Calculated properties

According to PBEsol, a neutral N-site vacancy (VN) (site 4 of 8) in Al5InSc2N8 (space group Pm, No. 6) (32-atom simulation cell) (remark: doubtful) has a computed largest E_g near the Fermi energy of 1.321 eV.
According to B3LYP+SOC, a neutral native Hg interstitial (Hg_i) in ordered HgS0.5Se0.5 (space group I-42d, No. 122) (32-atom simulation cell) has a computed largest E_g near the Fermi energy of 0.970 eV and a computed electronic gap between occupied and empty levels of 0.970 eV.
At the M05 level, AcLi2NaP2 (space group P-3m1, No. 164) shows a computed largest E_g near the Fermi energy of 2.355 eV and a computed electronic gap between occupied and empty levels of 2.355 eV.
At the DD-r2SCANH level, Cu3Ag3P2S8 (space group P1, No. 1) shows a computed largest E_g near the Fermi energy of 2.424 eV and a computed electronic gap between occupied and empty levels of 2.424 eV. Experimentally, Ag1.5Cu1.5PS4 (alloy, Pmn21) has a band gap of 2.37 eV (diffuse reflectance).
According to PBEsol, a Ge-for-Si substitution (GeSi) in HfSnSi2O7 (space group C2, No. 5) (x_Ge = 16.7%) has a computed largest E_g near the Fermi energy of 3.013 eV and a computed electronic gap between occupied and empty levels of 3.013 eV.
According to HSE06+D3(BJ), CuO2F2 (space group C2/m) has a computed largest E_g near the Fermi energy of 3.238 eV, a computed electronic gap between occupied and empty levels of 3.238 eV and a highest spin moment of any atom of 0.830 μB.
At the evGW0@PBEsol level, a P-for-N substitution (PN) (site 5 of 8) in Al4Sc3YN8 (space group Cm, No. 8) (x_P = 12.5%) shows a computed largest E_g near the Fermi energy of 2.256 eV and a computed electronic gap between occupied and empty levels of 2.256 eV.
At the LC-ωPBE level, Ti4InN3 (space group P63/mmc) (remark: doubtful) shows a computed largest E_g near the Fermi energy of 2.637 eV and a computed electronic gap between occupied and empty levels of 2.637 eV.
At the HSE06 level, a Sb-for-Se substitution (SbSe) in alpha-copper indium diselenide (1 of 16 replaced) shows a computed largest E_g near the Fermi energy of 0.308 eV and a computed electronic gap between occupied and empty levels of 0.000 eV. Experimentally, undoped CuInSe2 (chalcopyrite, I-42d) has a band gap of 1.04 eV.
At the HSEsol level, a neutral Al-site vacancy (VAl) in a sheet of AlSCl (36-atom simulation cell) shows a computed largest E_g near the Fermi energy of 2.736 eV, a computed electronic gap between occupied and empty levels of 2.010 eV and a highest spin moment of any atom of 0.703 μB.
At the HSE03 level, a sheet of In2BiSbTe6 shows a computed largest E_g near the Fermi energy of 0.592 eV and a computed electronic gap between occupied and empty levels of 0.592 eV.
At the HSE06 level, a Sn-for-Be substitution (SnBe) in zinc-blende beryllium selenide (1 of 16 replaced) shows a computed largest E_g near the Fermi energy of 1.580 eV and a computed electronic gap between occupied and empty levels of 1.429 eV. In experiments on undoped BeSe (F-43m), the band gap is 4.2 eV.
According to DD-RSH-CAM, a neutral Zr-site vacancy (VZr) in tetragonal zirconium oxysulfide (24-atom simulation cell) has a computed largest E_g near the Fermi energy of 1.840 eV and a computed electronic gap between occupied and empty levels of 0.000 eV.
At the HSE12 level, ordered InAs0.875Sb0.125 (space group I-42m, No. 121) shows a computed largest E_g near the Fermi energy of 0.492 eV and a computed electronic gap between occupied and empty levels of 0.492 eV.
At the HSE06 level, a S-for-O substitution (S_O) in zircon-type lutetium orthovanadate (space group I41/amd, No. 141) (1 of 24 replaced) shows a computed largest E_g near the Fermi energy of 3.514 eV and a computed electronic gap between occupied and empty levels of 3.514 eV. Experimentally, undoped LuVO4 (I41/amd) has a band gap of 3.87 eV (luminescence excitation spectra).
At the HSE06 level, Zn4Hg6Mg4SbTe13 (space group P1, No. 1) shows a computed largest E_g near the Fermi energy of 0.987 eV and a computed electronic gap between occupied and empty levels of 0.000 eV.
According to GFN1-xTB (tight binding), a N-for-Se substitution (NSe) (site 4 of 5) in a sheet of ordered PtS0.75Se1.25 (x_N = 6.67%) has a computed largest E_g near the Fermi energy of 0.905 eV and a computed electronic gap between occupied and empty levels of 0.000 eV.
At the r2SCAN level, Bi substituting for Ag in chalcopyrite AgGaS2 (space group I-42d) (1 in 8) shows a computed largest E_g near the Fermi energy of 1.196 eV and a computed electronic gap between occupied and empty levels of 0.101 eV. Experiment gives undoped AgGaS2 (I-42d) a band gap of 2.7 eV.
At the HSE06+D3(BJ) level, SnPt3SeS7 (space group Cm, No. 8) shows a computed largest E_g near the Fermi energy of 1.371 eV and a computed electronic gap between occupied and empty levels of 1.371 eV.
At the HSEsol level, neutral antisite Ti on the Zr sublattice (TiZr) (site 1 of 2) in a sheet of PdTiZr2Te8 (36-atom simulation cell) shows a computed largest E_g near the Fermi energy of 0.203 eV and a computed electronic gap between occupied and empty levels of 0.203 eV.
According to r2SCAN, a sheet of tungsten diselenide has a computed largest E_g near the Fermi energy of 1.645 eV and a computed electronic gap between occupied and empty levels of 1.645 eV.
According to evGW0@r2SCAN, a Cd-for-Ni substitution (CdNi) in O1-nickel dioxide (space group P-3m1, No. 164) (x_Cd = 16.7%) (remark: doubtful) has a computed largest E_g near the Fermi energy of 0.907 eV.
At the HISS level, an In-for-Zn substitution (InZn) (site 2 of 2) in Zn4BeS5 (space group I-4m2, No. 119) (1 of 20 replaced) shows a computed largest E_g near the Fermi energy of 2.834 eV, a computed electronic gap between occupied and empty levels of 0.830 eV, a cell spin magnetic moment of 1 μB and a highest spin moment of any atom of 0.263 μB.
According to LDA+U, a Te-for-Zn substitution (Te_Zn) (site 1 of 2) in α-zinc orthovanadate (1 of 6 replaced) (remark: doubtful) has a computed largest E_g near the Fermi energy of 0.777 eV. In the lab, undoped Zn3V2O8 (Cmce) shows a band gap of 2.96 eV (powder, UV-vis absorption edge with integrating sphere).
At the PBEsol+D3 level, Zn substituting for In (site 1 of 2) in HgIn2Se2Te2 (space group C2) (1 in 10) shows a computed largest E_g near the Fermi energy of 0.575 eV and a computed electronic gap between occupied and empty levels of 0.000 eV.
At the r2SCAN+D3(BJ) level, In substituting for Sn (site 1 of 4) in Sn2SSe3 (space group P3m1) (1 in 12) (remark: doubtful) shows a computed largest E_g near the Fermi energy of 0.790 eV.
At the GW (G₀W₀@r2SCAN) level, a Sc-for-Ca substitution (ScCa) (8-fold site) in Ca3C3Cl2 (space group Cmcm, No. 63) (1 of 12 replaced) (remark: doubtful) shows a computed largest E_g near the Fermi energy of 1.247 eV.
According to r2SCAN+D3(BJ), CdZrF6 (space group Fm-3m) has a computed largest E_g near the Fermi energy of 6.848 eV and a computed electronic gap between occupied and empty levels of 6.848 eV.
According to HSE06, neutral Ar in an interstitial position (Ar_i) in NaKTeBr6 (space group P312, No. 149) (27-atom simulation cell) has a computed largest E_g near the Fermi energy of 3.149 eV and a computed electronic gap between occupied and empty levels of 3.149 eV.
According to CAM-B3LYP, a Nb-for-Mo substitution (NbMo) in InMoF6 (space group R-3, No. 148) (1 of 4 replaced) has a computed largest E_g near the Fermi energy of 5.122 eV, a computed electronic gap between occupied and empty levels of 5.122 eV, a cell spin magnetic moment of 11 μB and a highest spin moment of any atom of 2.024 μB.
According to HSE06, neutral antisite Cl on the Br sublattice (ClBr) in BaClBr (space group Pnma, No. 62) (24-atom simulation cell) has a computed largest E_g near the Fermi energy of 6.197 eV and a computed electronic gap between occupied and empty levels of 6.197 eV.
At the r2SCAN level, a Zn-for-Al substitution (ZnAl) (site 2 of 5) in Al5GaAs4Sb2 (space group P3m1, No. 156) (1 of 20 replaced) (remark: doubtful: the moment doesn't fit the electron count, so bands are partly filled on this k-mesh) shows a computed largest E_g near the Fermi energy of 0.643 eV and a computed electronic gap between occupied and empty levels of 0.000 eV.